DFT results

SnO2 [P42/nmc] / DFT-PBEsol / cell volume per atom 11.4 Å^3/atom; vs lab value: SnO2 (P42/mnm): volume 11.92 Å³/atom (diffraction)
AuInAl [F-43m] / DFT-PBEsol / DOS near E_F (about ±0.2 eV) 0.288 states/eV per atom / Fermi velocity averaged over the Fermi surface 12.28 10⁵ m/s
Cd2AsCl [R3m], +1.6% biaxial strain parallel to (0001) / PET-OMAD-S (machine-learned potential) / cell volume per atom 29.4 Å^3/atom
TiPtCuAl3 [Amm2] / EAM (force field) (remark: doubtful: it relaxed to a cell whose proportions differ from the given one's by over 8%) / cell volume per atom 15.3 Å^3/atom
ordered GaAs0.75P0.25 [Cm], -2% biaxial strain parallel to (001) / PET-MAD-S 1.6 (machine-learned potential) / cell volume per atom 21.6 Å^3/atom
IrCo2Ni [P3m1] / DFT-PBE / calculated energy gap 0.00 eV
RuCoRh [P3m1] / SCAN / DOS at E_F 1.024 states/eV per atom / Fermi velocity averaged over the Fermi surface 4.295 10⁵ m/s / spin polarization P close to the Fermi level -11.24 % / largest on-site spin moment 1.918 μB
YScInN3 [I4mm], -2% biaxial strain in the (100) plane / DFT-PBE / strain energy per atom 12.27 meV per atom / mean in-plane stress σ_∥ (positive = tensile) -7.523 GPa